When HfO2 (P21/c) is measured, the volume is 11.53 Å³/atom (diffraction). At the first-order quasi-harmonic phonons in HSE06 (with r²SCAN's k-mesh correction) level, HfO2 (Pbcn) shows a HSE06 volume at 300 K including vibrational effects of 12.36 Å³ per atom and a HSE06 share of the thermal expansion from γ > 0 modes offset by γ < 0 modes at 300 K of 19 %.
At the first-order quasi-harmonic phonons in HSE06 (with r²SCAN's k-mesh correction) level, Zn3BeSi2O8 (C2) shows a HSE06 volume at 300 K including vibrational effects of 10.62 Å³ per atom and a HSE06 share of the thermal expansion from γ > 0 modes offset by γ < 0 modes at 300 K of 14 %.